DFT results

According to DFT (r2SCAN), Ba2(CO3)(TeO3) (P-1) has an atomic volume of 17.1 Å3/atom.

At the DFT (PBE) level, LiMnCrF₆ (R3, rhombohedral) shows an atomic volume of 12.4 Å3/atom.

At the DFT (PBE) level, Ti₃O₄ (I4/mmm, tetragonal) shows an atomic volume of 10.1 Å3/atom.

According to DFT (r2SCAN), Ba3Zn2Ga3Si (P-6m2) has an atomic volume of 28.0 Å3/atom.

At the DFT (r2SCAN) level, Tl3Bi2Mn2Br13 (P1) shows an atomic volume of 35.4 Å3/atom.

According to r²SCAN+rVV10, potassium ferrate(V) (K₃FeO₄) (I4̄2m, tetragonal) has an atomic volume of 18.2 Å3/atom. In experiments on K3FeO4 (Pnma), the volume is 17.15 Å³/atom (diffraction).

According to hybrid DFT (HSE06), NaLiLu₂O₄ (C2/c, monoclinic) has an atomic volume of 12.5 Å3/atom.

According to DFT (PBE), NaTe (Im3̄m, cubic) has an atomic volume of 57.0 Å3/atom.

According to DFT (PBE), CaErNi₄ (F4̄3m, cubic) has an atomic volume of 15.2 Å3/atom.

According to DFT (PBE), Mn₂Co₄SnSi (P4/mmm, tetragonal) has an atomic volume of 12.3 Å3/atom.

At the DFT (r2SCAN) level, Mo₂BP (Amm2, orthorhombic) shows an atomic volume of 12.3 Å3/atom.

According to r²SCAN+rVV10, KMo3Te3F (P63/m) has an atomic volume of 24.8 Å3/atom.

At the DFT (r2SCAN) level, NaHP₂O₆ (C2, monoclinic) shows an atomic volume of 13.1 Å3/atom.

At the DFT (PBE) level, BeSiB2P4 (I-4) shows an atomic volume of 14.1 Å3/atom.

At the DFT (PBE) level, Rh₄Pt₂Al₇ (R3̄m, rhombohedral) shows an atomic volume of 14.6 Å3/atom.

At the DFT (PBE) level, HfCo₃B₂ (P6/mmm, hexagonal) (no spin) shows an atomic volume of 10.2 Å3/atom. As measured, HfCo3B2 (P6/mmm) has a volume of 10.27 Å³/atom (diffraction).

According to DFT (r2SCAN), W₄Ga (R3̄m, rhombohedral) has an atomic volume of 15.6 Å3/atom.

At the DFT (r2SCAN) level, MgGe(BO₃)₂ (P3̄1c, trigonal) shows an atomic volume of 8.8 Å3/atom.

According to r²SCAN+U, GeV₂O₄ (Fd3̄m, cubic) has an atomic volume of 10.7 Å3/atom.

According to r²SCAN+rVV10, Gd2FeI2 (R-3m) has an atomic volume of 31.2 Å3/atom.

At the HSEsol level, Ag₄MgSnTe₄ (P4mm, tetragonal) shows an atomic volume of 24.3 Å3/atom.

According to r²SCAN+rVV10, ReF₃ (Pm3̄m, cubic) has an atomic volume of 16.4 Å3/atom.

At the DFT (r2SCAN) level, manganese(II) hexacyanoferrate(II) (Mn₂Fe(CN)₆) (P3̄1m, trigonal) shows an atomic volume of 13.3 Å3/atom.

At the r²SCAN+rVV10 level, RbZnPS4 (I-4) shows an atomic volume of 25.4 Å3/atom.

At the hybrid DFT (HSE06) level, lithium tungstate (Li₂WO₄) (I4̄2d, tetragonal) shows an atomic volume of 12.7 Å3/atom. Experiment gives Li2WO4 (C2/c) a volume of 10.36 Å³/atom (diffraction).

At the DFT (PBE) level, Ba3Ni4Sb6 (C2/m) shows an atomic volume of 26.8 Å3/atom.

At the DFT (r2SCAN) level, CsSiON (Pca2₁, orthorhombic) shows an atomic volume of 17.6 Å3/atom.

At the DFT (PBE) level, Cs₃NaSe (Pm3̄m, cubic) shows an atomic volume of 70.9 Å3/atom.

At the DFT (PBE) level, Ta2IrB2 (P4/mbm) shows an atomic volume of 12.1 Å3/atom.

According to DFT (PBE), lead iodate (Pb(IO₃)₂) (Aea2, orthorhombic) has an atomic volume of 17.1 Å3/atom.

At the DFT (r2SCAN) level, magnesium metaborate (MgB₂O₄) (P2₁/c, monoclinic) shows an atomic volume of 9.1 Å3/atom.

At the r²SCAN+rVV10 level, Rb₂OsF₆ (P3̄m1, trigonal) shows an atomic volume of 15.8 Å3/atom.